Simulation summary

In4Te2SeS (space group P3m1), -3% biaxial strain in the (0001) plane by PBE+D3(BJ) -> strain energy 12.28 meV atom⁻¹, average in-plane stress (σ_xx + σ_yy)/2 (tensile > 0) -2.209 GPa
TiSiO4 (space group P-421m) by MACE-MPA-0 (machine-learned potential) (remark: without LO-TO splitting) -> highest Γ-point phonon frequency 861 cm^-1
FeO3Sc (space group R32, no. 155) by HSE06 hybrid DFT (remark: not the ground state) -> net spin moment 1.00 μ_B/atom
Si7C6Ge (space group Cm), at 2 GPa by r2SCAN meta-GGA -> near-Fermi-level density of states (DOS, window half-width ≈ 0.4 eV) 0.147 states/eV per atom
AlNW2 (space group P63/mmc, no. 194), -1% biaxial strain in the (11-20) plane by PET-OMat-S (machine-learned potential) -> strain energy 3.234 meV atom⁻¹, average in-plane stress (σ_xx + σ_yy)/2 (tensile > 0) -4.090 GPa
ClCuH2O (space group Cmcm, no. 63) by MACE-MPA-0+D3(BJ) (machine-learned potential) -> heat of formation -0.84 eV per atom
Pb2HfRuO6 (space group C2/m) by DFT (PBEsol) -> average volume per atom 12.9 Å^3/atom
AgO (space group P42/mmc, no. 131), +1.5% biaxial strain in the (001) plane by PET-OMat-S (machine-learned potential) -> average volume per atom 15.3 Å^3/atom [measured: unstrained AgO (C2/c): volume = 13.33 Å³/atom (diffraction)]
Co2Fe3Ni2 (space group Cm, no. 8) by EAM (force field) -> bulk elastic modulus 156 GPa
Cu7InO4 (space group C2/m, no. 12), -3% biaxial strain in the (001) plane by HSE06+D3(BJ) -> computed band gap E_g 1.04 eV
CuSn2ZnO4 (space group P4/nmm) by DFT-LDA -> net spin moment 0.00 μ_B/atom
CsGaO6Re2 (space group P4/mmm, no. 123), -2% biaxial strain in the (001) plane by DFT (PBEsol) -> near-Fermi-level density of states (DOS, window half-width ≈ 0.2 eV) 0.555 states/eV per atom, spin polarization near E_F -29.96 %, average in-plane stress (σ_xx + σ_yy)/2 (tensile > 0) -8.550 GPa